First-principles data

compound, space group, case, experiment, theory, remark, result
2H-WTe₂, -, -, "WTe2 (Pmn21): formation enthalpy = -38 kJ/mol (single crystal, 298.15 K, fluorine combustion calorimetry)", rev-vdW-DF2, -, ΔEf -0.1 eV per atom
MoPt3, Pm-3m, -, -, PBEsol+DMFT, -, maximum dynamically screened moment of a d shell in the paramagnetic state 0.781 μB; largest instantaneous d-shell moment m_inst 1.971 μB; mass enhancement m*/m 1.366
orthorhombic VWB₄, No. 47, 1 + 1 superlattice, -, HSE06, -, atomic volume 8 Å³/atom
monoclinic Li₃AgH₄S₄, No. 3, -, -, LMBJ, -, computed VBM–CBM gap 4.2 eV
monoclinic ordered ZnIn₀.₅Ga₀.₅PO, No. 6, 1 + 1 superlattice, -, HSE06, doubtful: it includes the strain energy of another functional's geometry, ΔEf -0.8 eV per atom
B11 TiAg, P4/nmm, -, TiAg (P4/mmm): volume = 17.17 Å³/atom (diffraction), PBEsol, -, atomic volume 17 Å³/atom
tetragonal MgMnSe₂, No. 129, 4 + 4 superlattice, -, MVS, not the ground state, largest single-site spin moment (m_max) 4.516 μB
monoclinic NbMoIr₂Co₄, No. 5, 2 + 2 superlattice, -, r2SCAN, -, ρ 13.02 g/cm^3; mean distance to the closest neighbouring atom 2.553 angstrom; lattice parameter a 9.214 angstrom; length of lattice vector b 5.253 angstrom; lattice constant c 8.527 angstrom; conventional unit-cell parameter β 90.01 deg
CaAu2Sn2, C2/m, -, -, HSE12s, -, atomic volume 25 Å³/atom
orthorhombic Sc₄Ag₂MgCu, No. 38, 1 + 1 superlattice, -, HSE06, -, computed VBM–CBM gap 0.0 eV
Mo3Mg, Pm-3n, -, -, OFR2, -, "near-Fermi-level density of states (DOS, window half-width ≈ 0.4 eV) 0.834 states/eV per atom"
CaTlSCl, -, "2D slab, two layers, parallel, Tl over S", -, HSE12s, -, computed Eg (direct) 1.772 eV
Ga4P2AsSb, I-4, -, -, TASK, doubtful, me* 0.18 m₀
RhIn2, Fm-3m, -, -, PBEsol+DMFT, -, maximum dynamically screened moment of a d shell in the paramagnetic state 0.040 μB; largest instantaneous d-shell moment m_inst 1.110 μB; mass enhancement m*/m 1.057
HfMoTa2O8, P2/m, 1 + 1 superlattice, -, r2SCAN+D3(BJ), -, average distance from Hf to its 6 nearest neighbors 2.069 angstrom; average distance from Mo to its 6 nearest neighbors 2.130 angstrom
tetragonal Ti₄CrMoCo₂, No. 123, 1 + 1 superlattice, -, HSEsol, -, magnetic moment per atom 0.4 μB/atom